DFT results

TiV2O4 (space group Cmmm); r2SCAN linear response; linear-response magnon bandwidth W: 154 meV; Curie-Weiss temperature from linear response: -940 K; linear-response magnon speed: 58.1 km/s; mean-field Néel temperature T_N from linear-response theory: 699 K
Rb$_{3}$BiF$_{6}$ (space group No. 163); DFT-r2SCAN; D$_{calc}$: 3.94 g/cc; decomposition energy (negative if stable): 35 meV/atom; cohesive energy: 3.78 eV/atom
K$_{3}$Mo$_{2}$Cl$_{9}$ (potassium nonachlorodimolybdate(III)) (space group No. 146); DFT-r2SCAN; magnetic moment: 0.00 μB per atom
NpCu$_{2}$Ge$_{2}$ (space group No. 139); DFT-PBE; D$_{calc}$: 9.83 g/cc; decomposition energy (negative if stable): -28 meV/atom; cohesive energy: 4.13 eV/atom; density of states at the Fermi level: 1.10 per eV per atom
KBF$_{2}$(OH)$_{2}$ (space group No. 15); r2SCAN+rVV10; magnetic moment: 0.00 μB per atom
ordered RbI$_{0.5}$Cl$_{0.5}$ (space group No. 225); DFT-HSE06; computed VBM–CBM gap: 5.40 eV
K2HP3O9 (space group P1); DFT-r2SCAN; mean atomic volume: 16.6 Å3/atom
K$_{2}$Cu$_{2}$ClF$_{5}$ (space group No. 127); r2SCAN+rVV10; largest local moment: 0.67 μB; saturation magnetic polarisation J$_{s}$: 0.00 T; E(lowest non-FM order) − E(FM): -72 meV per magnetic atom
Ca$_{2}$Fe$_{7}$O$_{12}$ (space group No. 12); r2SCAN+U; mean atomic volume: 11.8 Å3/atom
SrIBr (strontium bromide iodide) (space group No. 14); r2SCAN+rVV10; mean atomic volume: 36.1 Å3/atom
Rb$_{2}$TlInH$_{4}$ (space group No. 38); DFT-HSE06; computed smallest direct band-gap energy E$_{g}$,dir: 1.04 eV; computed band gap including spin-orbit coupling: 1.06 eV; D$_{calc}$: 4.20 g/cc; decomposition energy (negative if stable): 27 meV/atom
Tl2YAgTe3 (space group P21/m); r2SCAN+rVV10; E$_{form}$: -0.80 eV/atom
Ta3As2Te2 (space group R-3m); r2SCAN+rVV10; mean atomic volume: 21.2 Å3/atom
rock-salt mercury telluride; DFT-r2SCAN; mean atomic volume: 28.2 Å3/atom [lab value: HgTe (F-43m): volume 34.01 Å³/atom (diffraction)]
Ti4GaC3 (space group P63/mmc); DFT-r2SCAN; computed VBM–CBM gap: 0.00 eV
BaTiFeAs$_{2}$ (space group No. 131); DFT-r2SCAN; magnetic moment: 0.40 μB per atom
PrNi$_{5}$ (space group No. 191); DFT-r2SCAN (remark: 4f moments left out); largest local moment: 0.50 μB; saturation magnetic polarisation J$_{s}$: 0.26 T; magnitude of the spin polarisation of the Fermi-level density of states: 52 %; E(lowest non-FM order) − E(FM): 27 meV per magnetic atom
KScH$_{2}$As$_{2}$O$_{8}$ (space group No. 15); r2SCAN+rVV10; mean atomic volume: 13.5 Å3/atom [lab value: volume 13.69 Å³/atom (293 K, diffraction)]
BeAs$_{2}$ (space group No. 15); r2SCAN+rVV10; ν of the most intense IR absorption: 542 cm-1; integrated intensity of the strongest infrared band: 52 km/mol per formula unit; ΣI_IR/V (all modes): 3.41 km/mol per Å³; fraction of the total IR intensity in the strongest line: 27 %; highest zone-centre vibrational wavenumber excluding the longitudinal-optical (LO) shift: 607 cm-1
Pa$_{2}$Pt$_{2}$Sn (space group No. 65); DFT-r2SCAN; computed VBM–CBM gap: 0.00 eV
K2HfCl6 (space group Fm-3m); DD-r2SCANH with spin-orbit coupling; computed VBM–CBM gap: 7.06 eV
ordered AlAs$_{0.25}$P$_{0.75}$ (space group No. 121); HSEsol; computed smallest direct band-gap energy E$_{g}$,dir: 2.09 eV; D$_{calc}$: 2.75 g/cc; decomposition energy (negative if stable): 3 meV/atom
Li$_{3}$Y$_{2}$AsP$_{2}$ (space group No. 160); r2SCANh; E$_{form}$: -1.36 eV/atom
KCr$_{2}$Te$_{2}$ (space group No. 139); DFT-PBE; largest local moment: 3.28 μB; saturation magnetic polarisation J$_{s}$: 0.00 T; magnitude of the spin polarisation of the Fermi-level density of states: 0.0 %; E(lowest non-FM order) − E(FM): -436.4 meV per magnetic atom
(C$_{2}$H$_{8}$N)$_{2}$(Br$_{2}$)Br$_{2}$ (space group No. 12); DFT-r2SCAN; ε$_{inf}$: 3.35
P$_{2}$NH$_{2}$S$_{3}$ (space group No. 1); r2SCAN+D4; magnetic moment: 0.00 μB per atom
Dion–Jacobson layered perovskite CsBa$_{2}$Ta$_{3}$O$_{10}$; DFT-HSE06; computed smallest direct band-gap energy E$_{g}$,dir: 3.86 eV; computed band gap including spin-orbit coupling: 3.50 eV; D$_{calc}$: 7.36 g/cc; decomposition energy (negative if stable): -4 meV/atom
TiFeH$_{6}$ (space group No. 216); DFT-r2SCAN; mean atomic volume: 6.4 Å3/atom
FeB-type YPt (space group Pnma); DFT-r2SCAN; computed VBM–CBM gap: 0.00 eV
MnF3 (space group Fd-3m); DFT-PBE; mean atomic volume: 17.7 Å3/atom [lab value: MnF3 (C2/c): volume 12.55 Å³/atom (diffraction)]
Cs$_{2}$TeI$_{6}$ (cesium tellurium iodide) (space group No. 164); DFT-HSE06; computed smallest direct band-gap energy E$_{g}$,dir: 2.05 eV
FeVO$_{4}$ (iron vanadate) (space group No. 65); r2SCAN+U; largest local moment: 3.89 μB; saturation magnetic polarisation J$_{s}$: 0.00 T; E(lowest non-FM order) − E(FM): -202.2 meV per magnetic atom [lab value: FeVO4 (P-1): ordered moment 4.51 μB (for Fe, the largest of three sites, along the ellipse's major axis, at 2 K, by neutron diffraction)]